Simulation summary

When LaTe2 (P4/nmm) is measured, the volume is 31.74 Å³/atom (diffraction). With mBEEF, we obtain for LaTe2 (Pmmn) a volume per atom of 31.9 Å3/atom.
With rMS-RPBEl, we obtain for cadmium aluminum selenide (I-42m) a formation enthalpy of -0.77 eV/atom.
With MN12-SX, we obtain for Mg2SSe (P-4m2) a theoretical Eg of 1.52 eV.
With rVV10, we obtain for MoVS2Se2 (P3m1) a volume per atom of 19.6 Å3/atom.
Calculations on Ga4SSe3 (Cm) with DD-r²SCANH yield a theoretical Eg of 2.33 eV.
Calculations on AlGa3P2Sb2 (R3m) (-1.2% [11-20] uniaxial strain) with r²SCAN yield a strain-induced change in total energy of 0.948 meV atom⁻¹ and a uniaxial stress (+ tensile, − compressive) of -1.106 GPa.
Calculations on Si3Sr2Zn (Cm) with GGA-PBEsol yield a lowest q = 0 optical phonon frequency ν_opt (minus sign if imaginary) of 89.50 cm^-1, a λe-ph of 0.447 and an electron mean free path (EMFP) at 300 K of 5.347 nm.
With SevenNet-l3i5 (machine-learned potential), we obtain for CdGa2Se2Te2 (C2) a volume per atom of 30.6 Å3/atom.